Crystal  Symmetry  Theory  Remark  Result  expt.
Tl2HgZnS4  P3m1, No. 156  r2SCAN+rVV10  -  electron effective mass m* 0.14 m0  -
BaSrPt  R3m  isotropic Eliashberg theory in PBEsol  -  isotropic Eliashberg Tc 0.0 K  -
Mg4BeSi10O25  Cc, No. 9  DFT-r2SCAN  -  net spin moment 0.00 μ_B/atom  -
WOSCl6  C2  DFT-HSE06  -  calculated energy band gap 1.34 eV  -
Rb2PoO3  P21/c, No. 14  DFT-r2SCAN  -  net spin moment 0.00 μ_B/atom  -
Ba4AlSi3  C2/m  DFT-r2SCAN  -  D_calc 4.12 g/cc; cohesion energy 3.67 eV/atom; DOS at the Fermi level 0.405 per eV per atom  -
YCu2ScTe4  P3m1, No. 156  HSE06+D3  -  E_form -1.00 eV/atom  -
Cd2PI  P-4m2, No. 115  r2SCAN+rVV10  -  mean atomic volume 31.3 Å³ per atom  -
BiThO3(IO3)  Pc, No. 7  r2SCAN+D4  without LO-TO splitting  highest-frequency Γ mode without LO–TO splitting 789 cm-1  -
MgZn5O6  P3m1, No. 156  DFT-r2SCAN  -  net spin moment 0.00 μ_B/atom  -
antifluorite Li2O  -  DFT-r2SCAN  -  low-frequency dielectric constant 7.0  static permittivity 8.1 (single crystal, 298 K)
Mg2TiSiO6  R-3, No. 148  an optimally tuned hybrid  -  calculated energy band gap 6.34 eV  -
BaCd4As12  Im-3, No. 204  a learned potential, quasi-harmonic to first order, on a structure that the potential relaxed and DFT didn't  -  direction-averaged linear CTE at room temperature (MLIP) 12.6 ppm/°C; average linear CTE (300–1000 K, MLIP) 12.9 ppm/°C; average Grüneisen parameter at room temperature from a machine-learning potential 1.36; MLIP-predicted isochoric thermal pressure coefficient at room temperature 2.31 MPa/K; a-axis CTE at room temperature (MLIP) 12.6 ppm/°C; b-axis CTE at room temperature (ML potential) 12.6 ppm/°C  -
SrSi2B2O8  P-3, No. 147  DFT-r2SCAN  -  mean atomic volume 11.4 Å³ per atom  SrSi2B2O8 (Pnma): volume 11.08 Å³/atom (diffraction)
Hg2P3Cl  C2/c  r2SCAN+rVV10  -  lowest zone-center optical phonon frequency 35 cm-1; highest optical phonon frequency for q → 0 including the nonanalytic term 464 cm-1; mean infrared-active phonon frequency 89 cm-1  -
Ru2Os6B10H  P-3m1, No. 164  DFT-r2SCAN  -  E_form -0.26 eV/atom  -